Computed values

ilmenite-type SnTiO3 was studied in an independent-particle absorption spectrum (r2SCAN, shifted to HSE06's gap), where its electronic contribution to the relative permittivity at the independent-particle level equals 4.99, its independent-particle birefringence Δn in the long-wavelength limit equals 0.112, its zero-frequency IPA refractive index n(0) equals 2.23, its polarization-dependent absorption edge shift equals 0.46 eV and its computed energy of the absorption threshold above the fundamental gap equals 0.50 eV.
Within r2SCAN, monoclinic Na2CdZnF6 (sodium cadmium zinc fluoride) (space group P21/c, No. 14) is found to have an average volume per atom of 13 A^3/atom.
cubic Ba2HfSnO6 (barium hafnium tin oxide) (space group Fm-3m, No. 225) was studied in HSE06, where its computed minimum direct band gap equals 5.83 eV.
tetragonal MnRhAl2 intermetallic (space group P4/mmm, No. 123) was studied in r2SCAN, where its maximum local magnetic moment equals 2.89 μB, its saturation magnetisation μ_0M_s equals 0.56 T, its absolute DOS spin polarization at E_F equals 14 % and its energy change from FM to the most stable non-FM ordering equals 25 meV per magnetic atom.
hexagonal TmCo3B2 (thulium cobalt boride) (space group P6/mmm, No. 191) was studied in r2SCAN, at 300 K with vibrations, where its equilibrium volume at 300 K (r2SCAN + phonons) equals 10.59 A^3/atom. Measurements on TmCo3B2 (P6/mmm) find a volume of 10.85 Å³/atom (diffraction).
Within r2SCAN, monoclinic Ca2NaSbTe4 (space group Cm, No. 8) is found to have a formation energy from the elements of -1.2 eV per atom.
monoclinic LiAlC2N4 (space group C2/m, No. 12) was studied in r2SCAN, where its average volume per atom equals 10 A^3/atom.
Within r2SCAN, HfIrSi (space group Pnma) is found to have an average volume per atom of 16 A^3/atom.
Within r2SCAN+D4, 1T-HfS2 (space group P-3m1) is found to have an interlayer sliding barrier of 1.65 meV/Å² and a sliding energy barrier (higher value if there are two interlayer gaps) of 1.65 meV/Å².
tetragonal Al4CO4 (space group I-4, No. 82) was studied in r2SCAN, where its net spin moment equals 0.0 Bohr magnetons per atom.
rhombohedral Zr2Fe3Ni intermetallic (space group R-3m, No. 166) was studied in r2SCAN, where its average volume per atom equals 15 A^3/atom.
K5LiSb2 (space group P63/mmc) (gap: HSE06, wavelength: 589, thickness: 50) was studied in r2SCAN, where its computed E_P at the smallest direct gap equals 0.00 eV.
monoclinic LiCa3NbN4 (lithium calcium niobium nitride) (space group C2/c, No. 15) was studied in r2SCAN, where its calculated density equals 3.12 g/cm^3, its signed distance to the hull of all other phases (positive above) equals 35 meV/atom and its cohesive energy equals 4.92 eV per atom.
orthorhombic NiNbTe5 (nickel niobium telluride) (space group Cmcm, No. 63) was studied in r2SCAN+rVV10, where its maximum plasma frequency equals 4.05 eV and its ratio of the highest to the intermediate plasma energy ħω_p equals 1.5.
Within r2SCAN, AlLuO3 perovskite is found to have a calculated density of 8.37 g/cm^3, a signed distance to the hull of all other phases (positive above) of 8 meV/atom and a cohesive energy of 6.90 eV per atom. Measurements on AlLuO3 (Pnma) find a density of 8.3 g/cm³ (perovskite, single crystal, Ce-activated).
Within r2SCAN with the coupling to phonons, TiRuRhIn (space group P4/nmm) is found to have a Sommerfeld constant γ from r2SCAN of 1.40 mJ/(mol K²).
monoclinic Li7Sn3 intermetallic (space group P21/m, No. 11) was studied in r2SCAN, where its calculated density equals 3.69 g/cm^3, its signed distance to the hull of all other phases (positive above) equals -2 meV/atom, its cohesive energy equals 2.51 eV per atom and its DOS at E_F equals 0.16 per eV per atom. As measured, Li7Sn3 (P21/m) has a density of 3.67 g/cm³ (monoclinic, from lattice constants).
Within PBEsol, rhombohedral Pd3Si (palladium silicide) (space group R-3c, No. 167) is found to have a calculated density of 10.27 g/cm^3 and a DOS at E_F of 0.11 per eV per atom. Experiment gives Pd3Si (cementite (D011), Pnma) a density of 10.12 g/cm³ (calculated from X-ray cell).
Ca3Pt2AuAs3 (space group P-6m2) was studied in PBEsol, from the Fermi surface, where its ⟨ħω_p⟩ equals 4.15 eV.
Within perturbation theory for the dielectric response (r2SCAN), alpha-SnSe is found to have an electronic dielectric constant used for the polaron calculation of 15.09.
Within PBEsol against the same mixture, rhombohedral LuHg8Ga intermetallic (space group R-3m, No. 166) (compare: mixture) is found to have a PBEsol energy relative to the mixture of competing phases of 58 meV/atom.
HoMnO3 (space group Pnma) was studied in r2SCAN, where its calculated density equals 7.99 g/cm^3 and its signed distance to the hull of all other phases (positive above) equals 10 meV/atom.
rhombohedral KAcO2 (potassium actinium oxide) (space group R-3m, No. 166) was studied in r2SCAN+rVV10 (remark: without LO-TO splitting), where its maximum zone-center phonon frequency (no LO-TO splitting) equals 399 1/cm.
rhombohedral Sn4In3P3S4 (space group R3m, No. 160) was studied in r2SCAN, where its high-frequency relative permittivity equals 16.62.
Within r2SCAN, from the optical spectrum, ZrPt (space group Pm-3m) is found to have a ħω_p (Drude) of 6.92 eV.
Within r2SCAN, rhombohedral Mg2SnO4 (magnesium tin oxide) (space group R3m, No. 160) is found to have an electron effective mass m* of 0.30 m_0.
hexagonal CaBeC (calcium beryllium carbide) (space group P-6m2, No. 187) was studied in r2SCAN, where its average volume per atom equals 12 A^3/atom.
NaLi2H3 (space group Immm) (carriers: holes) was studied in PBEsol, with HSE06's band energies, where its mobility of holes along the most favourable axis, computed using full matrix elements equals 140 cm²/(V s), its hole mobility weighted by the density-of-states effective mass to the power 3/2 equals 110 cm²/(V s), its hole transport relaxation time τ_h equals 23 fs, its acoustic scattering fraction of the p-type resistivity ρ_ac/ρ (nearest 5%) equals 20 % and its m*_DOS,h (HSE06 bands) equals 1.39 m_0.
Within HSE06 with spin-orbit coupling, rhombohedral BiInSe3 (bismuth indium selenide) (space group R3m, No. 160) is found to have a HSE06 lowest direct band gap minus fundamental band gap, both including spin–orbit coupling of 0.19 eV and a valley splitting energy at the top of the valence band with the HSE06 hybrid functional of 104 meV.
Within r2SCAN, static, by perturbation theory, rhombohedral KB4O6F (space group R3, No. 146) is found to have a static Kurtz–Perry effective NLO coefficient d_KP of 0.70 pm/V and a maximum co-polarised NLO coefficient d in the static limit of 1.02 pm/V.
Within r2SCAN, orthorhombic RhOF (space group Pmn21, No. 31) is found to have a formation energy from the elements of -1.3 eV per atom.
Within r2SCAN, rhombohedral Li2BeSi (lithium beryllium silicide) (space group R3m, No. 160) is found to have a net spin moment of 0.0 Bohr magnetons per atom.